Computed values

ordered NbAs₀.₂₅P₀.₇₅ (Cm, monoclinic)
functional: DFT-PBE
energy of formation: -0.93 eV per atom

β-Sn3N4 (P63/m)
functional: DFT-r2SCAN
lowest optical phonon at the zone centre (negative if imaginary): 61.93 cm⁻¹

ordered Hf₀.₅Zr₀.₅S₂ (P2/m, monoclinic), +2% biaxial strain in the (100) plane
functional: SevenNet-0+D3(BJ) (machine-learned potential)
energy relative to the unstrained cell: 8.273 meV/atom
mean in-plane stress, positive in tension: 3.010 GPa

BaFCl (F-43m, cubic)
functional: AM05
volume: 26.8 Å³ per atom
experiment: BaFCl (P4/nmm): volume 23.56 Å³/atom (diffraction)

Sn3Ge3Si2 (P3m1)
functional: GFN1-xTB (tight binding)
volume: 26.6 Å³ per atom

ordered AlP₀.₈As₀.₂ (I-4, tetragonal)
functional: DFT-r2SCAN
remark: doubtful
mean electron mass: 0.32 electron masses

VHfCN (P4/mmm, tetragonal), +2% biaxial strain in the (001) plane, other dimensions held
functional: DFT-PBE
remark: doubtful
net moment: 0.13 μB per atom

Ti3MoSi4 (Pm)
functional: DFT-PBE
remark: doubtful: it includes the strain energy of another functional's geometry
energy of formation: -0.64 eV per atom

cotunnite-type tin(II) chloride (Pnma, orthorhombic), +1.5% biaxial strain in the (100) plane
functional: GLLB-SC
hole mass (harmonic mean over directions): 1.202 m_e

ordered Sn₀.₅Si₀.₅O₂ (C222₁, orthorhombic)
functional: DFT-PBE
hole mass (harmonic mean over directions): 4.204 m_e
shear modulus (Hill average): 17.37 GPa
Young's modulus (Hill average): 36.13 GPa
Poisson's ratio (Hill average): 0.040
longitudinal speed of sound in a polycrystal: 3.298 km/s
transverse speed of sound in a polycrystal: 2.283 km/s

ordered Sn₀.₅Ge₀.₅Se₂ (Cmmm, orthorhombic)
functional: PBE+D3(BJ)
density of states within about 0.2 eV of the Fermi level: 0.445 states/eV per atom

PdCoOSe (R3m, rhombohedral)
functional: DFT-PBEsol
energy of formation: -0.38 eV per atom

Cd₆ZnS₇ (I-4m2, tetragonal), -1% biaxial strain in the (110) plane
functional: DFT (LDA)
computed band gap: 1.02 eV

ordered Sc₀.₅Ga₀.₂₅Al₀.₂₅N (P4/mmm, tetragonal)
functional: vdW-DF-cx
volume: 10.4 Å³ per atom

InGaAlSb₃ (P3m1, trigonal)
functional: r2SCAN+D3(BJ)
elastic constant C44: 22.82 GPa
Poisson's ratio (Hill average): 0.271
Vickers hardness (empirical estimate): 4.260 GPa
longitudinal speed of sound in a polycrystal: 4.147 km/s
transverse speed of sound in a polycrystal: 2.323 km/s
elastic Debye temperature: 246.3 K

SnBiScSe₄, atomically thin sheet
functional: HSE03
remark: doubtful
electron affinity: 5.09 eV

RuNiGe₂ (Pmn2₁, orthorhombic), -2% biaxial strain in the (010) plane
functional: DFT-r2SCAN
lattice constant a: 3.102 Å
lattice constant b: 5.702 Å
lattice constant c: 6.244 Å
density: 9.172 g/cm³
mean distance to the nearest neighbour: 2.391 Å
shortest distance from Ni to its first shell of neighbours: 2.399 Å

ordered AlP₀.₂₅As₀.₇₅ (Cm, monoclinic)
functional: HSE03
computed band gap: 1.96 eV

Mg₁₀TlIn (C2, monoclinic), -1.2% biaxial strain in the (001) plane
functional: DFT-PBEsol
volume: 22.3 Å³ per atom

ordered W₀.₅Mo₀.₅Se₂ (C2/m, monoclinic), -4.5% uniaxial strain along [010]
functional: PBE+D3(BJ)
computed smallest direct gap: 1.057 eV
experiment: unstrained W0.5Mo0.5Se2 (alloy, P63/mmc): smallest direct gap 1.56 eV (optical absorption at room temperature)

potassium tetrachloroplatinate(II) (P4/mmm, tetragonal)
functional: DFT-PBEsol
computed smallest direct gap: 1.869 eV

ordered Zr₀.₈Ti₀.₂N (C2/m, monoclinic), +3% biaxial strain in the (001) plane
functional: PET-OMat-S (machine-learned potential)
volume: 12.2 Å³ per atom

LaCuSTe (P2₁/c, monoclinic), +0.75% biaxial strain in the (010) plane
functional: DFT-PBEsol
computed smallest direct gap: 0.355 eV

TmTa₄Mn₈ (I4/mmm, tetragonal)
functional: DFT-PBE
energy of formation: -0.07 eV per atom